DFT results

Crystal	Space group	Case	Method	Remark	Result	experiment
NaRb2P	P6_3/mmc	-	LDA	doubtful	direction-averaged hole mass m_h (harmonic mean) 1.043 mₑ	-
ordered Ta1.5Nb1.5W	Imm2	-	LDA	-	density of states N(E) averaged over approximately E_F ± 0.2 eV 1.068 states/eV per atom	-
NiAg2GeSe4	I-4	FM ordering	BLYP	doubtful: it includes the strain energy of another functional's geometry	ΔE_f -0.15 eV atom⁻¹	-
Ge6SSeTe4	P-3m1	-	vdW-DF2	-	volume 28.9 Å3/atom	-
CoMn3Hf2	R-3m	-	PET-OMat-S (machine-learned potential)	-	bulk modulus B 168 GPa	-
ordered SrMg0.25Zn0.75	I4_1/amd	-	PET-OMAD-S (machine-learned potential)	-	bulk modulus B 26 GPa	-
VLi3O4	P2/c	-2% [010] uniaxial strain	PBEsol	-	direction-averaged hole mass m_h (harmonic mean) 1.391 mₑ; strain energy 2.128 meV atom⁻¹; axial stress under uniaxial loading (tensile positive) -3.693 GPa	-
fluorite-type SiO2	-	-	HSE06	-	calculated lowest direct band-gap energy E_dir 3.608 eV; total-energy difference E − E_C2/m 1160 meV atom⁻¹	SiO2 (P42/mnm): optical gap 8.75 eV (single crystal, 290 K, optical absorption threshold)
A15 PtMo3	Pm-3n	-	MS1	-	calculated E_g 0.00 eV	band gap 0 eV (A15, a metal, no gap)
TlCuCs2F6	Fm-3m	-	PBEsol	-	density of states N(E) averaged over approximately E_F ± 0.2 eV 0.290 states/eV per atom; DOS spin polarization near E_F -70.05 %; largest on-site spin moment 0.302 μ_B	-
Ni3Pt2Co2	R-3m	-	PBEsol	-	polycrystalline transverse sound velocity 2.931 km/s; Debye temperature Θ_D from the average sound velocity 424.6 K	-
ZrTi5MoN7	R3m	-	SevenNet-l3i5 (machine-learned potential)	-	single-crystal elastic constant C44 99.91 GPa; VRH Poisson's ratio 0.347; polycrystalline longitudinal elastic wave velocity v_l 8.159 km/s; polycrystalline transverse sound velocity 3.945 km/s; Debye temperature Θ_D from the average sound velocity 610.2 K	-
Mo3PtB4	Pmmm	-	PBEsol	doubtful: two programs disagree under PBEsol	extinction coefficient at 589 nm 3.673; extinction coefficient at 193 nm 2.184	-
Cd2RhV5	P-4m2	in the unit cell of V5RhGa2	r²SCAN	-	density of states N(E) averaged over approximately E_F ± 0.2 eV 1.124 states/eV per atom	-
YbFCl	P4/nmm	-	r²SCAN	doubtful	direction-averaged hole mass m_h (harmonic mean) 2.318 mₑ	-
Fe2KS2	I4/mmm	-	PBEsol+DMFT	-	long-time d-shell moment in the paramagnet (maximum over sites) 0.262 μ_B; maximum instantaneous local moment of a d shell 1.823 μ_B; mass enhancement m*/m 1.419	-